Calculated properties

## Pb4SeTe3 (space group R-3m), -1.2% biaxial strain in the (0001) plane
CHGNet 0.3.0 (machine-learned potential) results
volume: 34.0 Å³ per atom

## orthorhombic MnFe<sub>2</sub>Pt<sub>4</sub>Ni<sub>5</sub> (space group Pmmm), uniaxially strained by -2% along [100]
SevenNet-l3i5 (machine-learned potential) results
volume: 12.9 Å³ per atom

## PtGe (space group P213)
PBE results
volume: 16.8 Å³ per atom
experiment: PtGe (Pnma): volume 16.14 Å³/atom (diffraction)

## rhombohedral Li<sub>2</sub>HCl (space group R-3m), uniaxially strained by +2% along [1-100]
MACE-MPA-0 (machine-learned potential) results
volume: 13.4 Å³ per atom

## α-MgH<sub>2</sub>, P = 4 GPa
PBE+D4 results
volume: 9.2 Å³ per atom
experiment: MgH2 (P42/mnm) at ambient pressure: volume 10.27 Å³/atom (diffraction)

## Sn4S7Se (space group Cm), +3% biaxial strain in the (100) plane
SevenNet-l3i5+D3(BJ) (machine-learned potential) results
volume: 23.6 Å³ per atom

## cuprite (Cu<sub>2</sub>O), -1.2% biaxial strain parallel to (111)
PBEsol results
volume: 12.8 Å³ per atom
experiment: unstrained Cu2O (Pn-3m): volume 12.97 Å³/atom (diffraction)

## InGaN2 (space group P-4m2), +1.5% uniaxial strain along [001]
PBEsol results
volume: 13.4 Å³ per atom